| crystal | symmetry | method | remark | K_0 [GPa] | measured |
|---|---|---|---|---|---|
| Ca4H7F | P-43m | PBEsol+D3 | - | 50 | - |
| Zn2Si2P3Sb | C2 | DFT (PBEsol) | - | 81 | - |
| BaSr3Sb2O | I4mm | DFT (PBEsol) | - | 40 | - |
| SrIr2SnSb | P4/nmm | DFT (PBEsol) | - | 122 | - |
| MgPt4Pd4 | I4/mmm | MACE-MPA-0 (machine-learned potential) | - | 177 | - |
| MnBe5Te6 | Cm | DFT (r2SCAN) | - | 55 | - |
| Mg2Rh6C | Fm-3m | PET-OMat-S (machine-learned potential) | - | 190 | - |
| ZrPtSSe3 | Pm | PET-OMAD-S+D3(BJ) (machine-learned potential) | - | 54 | - |
| Cd2HgS3 | Cmc21 | DFT (PBEsol) | - | 61 | - |
| Zr2ZnIn | P4/mmm | PET-MAD-S 1.6 (machine-learned potential) | - | 91 | - |
| Rb2PdH4 | P42/mnm | DFT (r2SCAN) | - | 15 | - |
| Cs2AgAs | Cmcm | DFT (PBEsol) | - | 18 | - |
| Al2Ga4NP3As2 | Pm | PET-MAD-S 1.6 (machine-learned potential) | - | 83 | - |
| Zr6AlN | R-3 | PET-OMAD-S (machine-learned potential) | - | 107 | - |
| MgLaPdSi2 | I-4m2 | DFT (PBEsol) | - | 102 | - |
| LaRh2Zn5 | Immm | DFT (PBEsol) | - | 91 | - |
| Zr5In3 | Cmmm | DFT (PBEsol) | - | 101 | - |
| PdNiSb | F-43m | DFT (PBEsol) | - | 145 | - |
| Pd6MgIn | Cmmm | DFT (r2SCAN) | - | 153 | - |
| AgInTe2 | I-42d | SOGGA | - | 46 | bulk modulus 34.01 GPa (powder) |
| CdZn3STe3 | Amm2 | BEEF-vdW | - | 42 | - |
| Ba3STeSe | P2/m | DFT (PBEsol) | - | 39 | - |
| Mn2Fe | C2/m | DFT (PBEsol) | - | 318 | - |
| ScNi4Pt | Cmmm | MACE-MPA-0 (machine-learned potential) | - | 166 | - |
| Mg2Zn3S3O2 | P1 | DFT (PBEsol) | - | 89 | - |
| YScZr6Cu4 | I4mm | DFT (r2SCAN) | - | 96 | - |
| La3CrO | Pm-3m | DFT (r2SCAN) | - | 60 | - |
| Co3Pt2Al | P4/mmm | DFT (PBEsol) | - | 226 | - |
| BaInAlTe4 | P4/nbm | PET-MAD-S 1.6+D3(BJ) (machine-learned potential) | - | 24 | - |
| V2ZnN | R-3m | DFT (PBEsol) | - | 184 | - |
| LaY2Mn4Sn4 | Immm | DFT (PBEsol) | - | 71 | - |
| ScMg2Cu2 | P-1 | DFT (PBEsol) | doubtful: a reported test of magnetic order or of stability may not show what is said of it | 68 | - |